Within r2SCAN's bands with HSE06's correction to the gap (with spin-orbit coupling), CaIn<sub>2</sub>P<sub>2</sub> in P6<sub>3</sub>/mmc (temperature: 600, carriers: electrons, doping: 19) is found to have a calculated band gap with spin-orbit coupling of 1.16 eV. As measured, LiNb0.75Ta0.25O3 (alloy, R3c) has a band gap of 4.1 eV (diffuse reflectance). Li4TaNb3O12 in R3 was studied in DFT-HSE06, where its calculated band gap with spin-orbit coupling equals 5.07 eV, its density equals 5.36 g/cm³ and its energy above competing phases equals 2 meV/atom. CdAlSbTe in R3m (temperature: 900, carriers: electrons, doping: 19) was studied in r2SCAN's bands with HSE06+D3's correction to the gap (with spin-orbit coupling), where its calculated band gap with spin-orbit coupling equals 1.78 eV. Within r2SCAN's bands with HSE06's correction to the gap (with spin-orbit coupling), SrLa<sub>2</sub>Se<sub>4</sub> in I-42d (temperature: 600, carriers: electrons, doping: 19) is found to have a calculated band gap with spin-orbit coupling of 2.50 eV. NaCuO in I4/mmm (temperature: 300, carriers: holes, doping: 19) was studied in r2SCAN's bands with HSE06's correction to the gap (with spin-orbit coupling), where its calculated band gap with spin-orbit coupling equals 2.64 eV. stannite Cu<sub>2</sub>CdSiTe<sub>4</sub> (temperature: 600, carriers: electrons, doping: 19) was studied in r2SCAN's bands with HSE06's correction to the gap (with spin-orbit coupling), where its calculated band gap with spin-orbit coupling equals 1.13 eV. Dy<sub>12</sub>Ge<sub>5</sub>S<sub>28</sub> in P1 was studied in DFT-HSE06 (remark: 4f levels left out), where its calculated band gap with spin-orbit coupling equals 1.99 eV. As measured, BaIn2Sb4 (Pnma) has a band gap of 0.1 eV (approximate). Within DFT-r2SCAN, BaIn<sub>2</sub>Sb<sub>4</sub> in Pnma (temperature: 600, carriers: electrons, doping: 19) is found to have a calculated band gap with spin-orbit coupling of 0.35 eV. TiSn7O16 in Immm was studied in DFT-HSE06, where its calculated band gap with spin-orbit coupling equals 3.39 eV. Sr<sub>4</sub>HfTi<sub>3</sub>O<sub>12</sub> in Cmmm was studied in DFT-HSE06, where its calculated band gap with spin-orbit coupling equals 3.41 eV. Within r2SCAN's bands with HSE06's correction to the gap (with spin-orbit coupling), Cu2ZrSe3 in C2/m (temperature: 600, carriers: electrons, doping: 19) is found to have a calculated band gap with spin-orbit coupling of 0.96 eV. ScSb<sub>3</sub>Te<sub>6</sub> in R-3m (temperature: 900, carriers: electrons, doping: 19) was studied in r2SCAN's bands with HSE06's correction to the gap (with spin-orbit coupling), where its calculated band gap with spin-orbit coupling equals 0.90 eV. strontium peroxide (SrO<sub>2</sub>) in Immm was studied in DFT-HSE06, where its calculated band gap with spin-orbit coupling equals 4.25 eV. Within r2SCAN's bands with HSE06's correction to the gap (with spin-orbit coupling), CsZnAuSe<sub>2</sub> in Cmme (temperature: 900, carriers: electrons, doping: 19) is found to have a calculated band gap with spin-orbit coupling of 2.66 eV. Within HSE06 (with r2SCAN's spin-orbit coupling added), TeSe<sub>2</sub> in C2 (gap: HSE06, wavelength: 589, thickness: 500) is found to have a calculated band gap with spin-orbit coupling of 0.69 eV and a calculated excess of the least direct gap over the band gap with spin-orbit coupling of 0.03 eV. silver bismuth tungstate (AgBiW<sub>2</sub>O<sub>8</sub>) in C2/m (gap: HSE06, wavelength: 589, thickness: 500) was studied in HSE06 (with r2SCAN's spin-orbit coupling added), where its calculated band gap with spin-orbit coupling equals 3.42 eV and its calculated excess of the least direct gap over the band gap with spin-orbit coupling equals 0.13 eV. In the lab, Zn2TaN3 (alloy, P63mc) shows a band gap of 2.4 eV (film, UV-Vis absorption). Within r2SCAN's bands with HSE06's correction to the gap (with spin-orbit coupling), Zn<sub>2</sub>TaN<sub>3</sub> in Cmc2<sub>1</sub> (temperature: 900, carriers: electrons, doping: 19) is found to have a calculated band gap with spin-orbit coupling of 3.48 eV. Mg<sub>2</sub>SnSiP<sub>4</sub> in I-4 (temperature: 900, carriers: electrons, doping: 19) was studied in r2SCAN's bands with HSE06's correction to the gap (with spin-orbit coupling), where its calculated band gap with spin-orbit coupling equals 2.33 eV. Within r2SCAN's bands with HSE06's correction to the gap (with spin-orbit coupling), BaCaGa<sub>4</sub>O<sub>8</sub> in Imm2 (temperature: 300, carriers: electrons, doping: 19) is found to have a calculated band gap with spin-orbit coupling of 4.88 eV. Ag<sub>3</sub>SbTe<sub>3</sub> in R-3 (temperature: 300, carriers: holes, doping: 19) was studied in r2SCAN's bands with HSE06's correction to the gap (with spin-orbit coupling), where its calculated band gap with spin-orbit coupling equals 0.86 eV. Measurements on La3Au3Sb4 (I-43d) find a band gap of 0.15 eV (polycrystal, optical reflectivity). Within r2SCAN's bands with HSE06's correction to the gap (with spin-orbit coupling), La<sub>3</sub>Au<sub>3</sub>Sb<sub>4</sub> in I-43d (temperature: 900, carriers: holes, doping: 19) is found to have a calculated band gap with spin-orbit coupling of 0.79 eV. Within HSE06 (with r2SCAN's spin-orbit coupling added), Cs<sub>2</sub>Mg<sub>2</sub>Te<sub>3</sub> in C2/m (gap: HSE06, wavelength: 589, thickness: 500) is found to have a calculated band gap with spin-orbit coupling of 2.46 eV and a calculated excess of the least direct gap over the band gap with spin-orbit coupling of 0.06 eV. Within r2SCAN's bands with HSE06's correction to the gap (with spin-orbit coupling), Be2SnGeAs4 in I-4 (temperature: 900, carriers: electrons, doping: 19) is found to have a calculated band gap with spin-orbit coupling of 1.20 eV.